Simulation summary

With vdW-DF-cx, we obtain for KAl3(SO4)2(OH)6 (No. 166) an isotropic shear modulus of 52.6 GPa, an isotropic Young's modulus of 123 GPa, an isotropic Poisson's ratio of 0.171, an elastic constant C11 of 185 GPa, an elastic constant C12 of 45.7 GPa and an elastic constant C13 of 24.4 GPa.

With GGA-PBEsol, we obtain for GdFeO3 (No. 62) an isotropic shear modulus of 72.0 GPa, an isotropic Young's modulus of 191 GPa, an isotropic Poisson's ratio of 0.324, an elastic constant C11 of 271 GPa, an elastic constant C12 of 151 GPa and an elastic constant C13 of 139 GPa.

With optB86b-vdW, we obtain for SrGeO3 (Pm-3m) an isotropic shear modulus of 126 GPa, an isotropic Young's modulus of 304 GPa, an isotropic Poisson's ratio of 0.208, an elastic constant C11 of 306 GPa, an elastic constant C12 of 108 GPa and an elastic constant C13 of 108 GPa.

Calculations on rutile SnO2 (No. 136) with r²SCAN+D4 yield an isotropic shear modulus of 99.1 GPa, an isotropic Young's modulus of 257 GPa, an isotropic Poisson's ratio of 0.297, an elastic constant C11 of 258 GPa, an elastic constant C12 of 180 GPa and an elastic constant C13 of 155 GPa. In experiments on it, the shear modulus is 101.8 GPa (cassiterite (rutile structure), 298 K, isotropic average), the Young's modulus is 236 GPa (298 K), the Poisson's ratio is 0.29 (single crystal, Voigt-Reuss-Hill average of ultrasonic elastic constants), the C11 is 262 GPa (single crystal, ultrasonic pulse superposition), the C12 is 177.2 GPa (single crystal) and the C13 is 156 GPa (single crystal, ultrasonic pulse superposition).

Calculations on rocksalt SmTe (4f electrons treated as valence) with LDA+U yield an isotropic shear modulus of 26.9 GPa, an isotropic Young's modulus of 66.0 GPa, an isotropic Poisson's ratio of 0.227, an elastic constant C11 of 110 GPa, an elastic constant C12 of 5.3 GPa and an elastic constant C13 of 5.3 GPa.

With revPBE, we obtain for hcp Cd (P63/mmc) an isotropic shear modulus of 10.1 GPa, an isotropic Young's modulus of 27.7 GPa, an isotropic Poisson's ratio of 0.365, an elastic constant C11 of 62.1 GPa, an elastic constant C12 of 38.1 GPa and an elastic constant C13 of 24.8 GPa. When it is measured, the shear modulus is 24.1 GPa, the Young's modulus is 55 GPa (close-packed hexagonal), the Poisson's ratio is 0.3 (293 K, isotropic solid), the C11 is 115.2 GPa (single crystal, 300 K), the C12 is 39.5 GPa (single crystal, 300 K) and the C13 is 39.9 GPa (single crystal, 300 K).

Calculations on bcc V with vdW-DF-cx yield an isotropic shear modulus of 31.3 GPa, an isotropic Young's modulus of 89.0 GPa, an isotropic Poisson's ratio of 0.423, an elastic constant C11 of 284 GPa, an elastic constant C12 of 149 GPa and an elastic constant C13 of 149 GPa. As measured, it has a shear modulus of 46.7 GPa (A2), a Young's modulus of 127.6 GPa (isotropic mean value), a Poisson's ratio of 0.36 (commercial-purity metal), a C11 of 228 GPa (single crystal, 300 K) and a C12 of 118.7 GPa (cubic, single crystal, 300 K).

With BLYP, we obtain for rocksalt LaTe an isotropic shear modulus of 19.6 GPa, an isotropic Young's modulus of 51.5 GPa, an isotropic Poisson's ratio of 0.317, an elastic constant C11 of 113 GPa, an elastic constant C12 of 14.0 GPa and an elastic constant C13 of 14.0 GPa.